First-principles data

| Compound | Space group | Method | Remark | ΔHf [eV atom⁻¹] | experimental value |
|---|---|---|---|---|---|
| tin tungsten sulfide SnWS4 | P2/m | rVV10 | - | -0.53 | - |
| ZrRuGa | Imma | HSE06 | doubtful: it includes the strain energy of another functional's geometry | -0.61 | - |
| Ag1 Au1 Cu1 S4 Sb1 | P222 | r2SCAN | - | 0.09 | - |
| intermetallic CaLaPdCu | F-43m | r2SCAN | - | -0.43 | - |
| fluorite-type CrO2 | Fm-3m | PBEsol | - | -1.74 | CrO2 (P42/mnm): formation enthalpy = -598 kJ/mol (298 K) |
| intermetallic TiAg5 | P4/mmm | PBEsol | - | 0.02 | - |
| A15 Nb3Pt | Pm-3n | PBEsol | - | -0.43 | - |
| ScPt7 | Fm-3m | HSE06 | - | -0.61 | - |
| ordered Cd0.5Zn0.5S0.25Se0.75 | P3m1 | PBEsol | - | -0.62 | - |
| alpha-VIr | Cmmm | LDA | - | -0.55 | - |
| tantalum indium carbide Ta2InC | R3m | mBEEF | doubtful: it includes the strain energy of another functional's geometry | -0.40 | - |
| niobium titanium selenide NbTi2Se6 | R-3 | r2SCAN+D3(BJ) | - | -1.18 | - |
| titanium carbide Ti3C | Cmcm | PET-OMat-S (machine-learned potential) | - | -0.37 | - |
| lead oxide Pb3O4 | P2_1/c | HSE06 | doubtful: it includes the strain energy of another functional's geometry | -0.94 | Pb3O4 (P42/mbc): formation enthalpy = -718.6 kJ/mol (298 K, Kubaschewski thermochemical tables) |
| potassium zinc arsenide KZnAs | P6_3/mmc | vdW-DF-cx | - | -0.49 | - |
| intermetallic CaPt2Zn3 | P6/mmm | r2SCAN | - | -0.70 | - |